Calculated properties

compound & space group & system & expt. & method & remark & result \\
\hline
CH$_6$F$_6$N$_3$As & R-3m & - & - & rVV10 & - & lowest zone-center optical phonon frequency (negative if imaginary) 49.45 1/cm \\
CS$_2$ & Pnma & - & - & rev-vdW-DF2 & - & calculated lowest direct bandgap 2.906 eV \\
Co$_2$C & Pnnm & -0.8% strain applied along the [001] axis & - & DFT-PBEsol & - & electronic DOS in a window of about ±0.2 eV centered on the Fermi energy 0.943 states/eV per atom; elastic strain energy 0.632 meV per atom; uniaxial stress (tension positive) -2.482 GPa \\
orthorhombic La$_2$CuO$_4$ & - & - & volume 13.63 Å³/atom (diffraction) & DFT-PBEsol & - & volume 13.3 Å^3/atom \\
Al4PAsSb2 & Cm & -1.5% uniaxial strain along [001] & - & hybrid DFT (HSE06) & - & volume 25.0 Å^3/atom \\
ScPd$_2$Cd & Fm-3m & - & - & DFT (LDA) & - & compression modulus 150 GPa \\
Fe2PtPdNi2 & P4/mmm & - & - & v2-sregTM & - & total magnetic moment per atom 1.28 μ_B/atom \\
La4Ag5Au & Amm2 & - & - & PET-MAD-S 1.6 (machine-learned potential) & - & formation energy from the elements -0.37 eV atom⁻¹ \\
Ga$_3$N$_2$As & I-4m2 & - & - & r2SCAN-L & - & electronic DOS in a window of about ±0.2 eV centered on the Fermi energy 0.089 states/eV per atom \\
CsRb$_3$Gd$_4$S$_8$ & R-3m & lattice fixed to that of CsRb$_3$Gd$_4$Se$_8$ & - & DFT (r2SCAN) & - & C$_{44}$ 14.10 GPa; highest spin moment of any atom 7.012 μB; Poisson's ratio ν$_H$ in the Hill approximation 0.195; isotropic aggregate V$_P$ 3.552 km/s; polycrystalline shear wave velocity 2.186 km/s; Debye temperature derived from elastic moduli 226.3 K \\
Ir3Co4 & R3m & - & - & DFT-PBEsol & - & C$_{13}$ 138.6 GPa; C$_{33}$ 514.3 GPa; C$_{44}$ 133.4 GPa; highest spin moment of any atom 1.774 μB; Poisson's ratio ν$_H$ in the Hill approximation 0.260; isotropic aggregate V$_P$ 5.663 km/s \\
Zr$_2$NiPd & Pmc2$_1$ & - & - & MACE-MPA-0 (machine-learned potential) & without LO-TO splitting & top zone-centre optical mode 176 1/cm \\
Ta$_2$W$_3$N$_5$ & Amm2 & at 5 gigapascals & - & DFT-PBEsol & - & electronic DOS in a window of about ±0.2 eV centered on the Fermi energy 0.371 states/eV per atom \\
Pt$_2$Cu$_3$Ga$_2$ & R3m & - & - & DFT (r2SCAN) & - & a 2.785 Å; unit-cell parameter c 43.29 Å; mass per unit volume 12.34 g/cc; average nearest-neighbor distance 2.594 Å; min. Ga–1NN distance 2.559 Å; maximum distance from Ga to its first-shell neighbors 2.785 Å \\
In$_2$GaBAs$_4$ & I-42m & - & - & hybrid DFT (HSE06) & - & formation energy from the elements -0.18 eV atom⁻¹ \\
MgCrMoO6 & Cm & - & - & r2SCAN-L & - & electronic DOS in a window of about ±0.2 eV centered on the Fermi energy 0.293 states/eV per atom; spin polarization ratio near the Fermi energy 99.97 %; highest spin moment of any atom 1.536 μB \\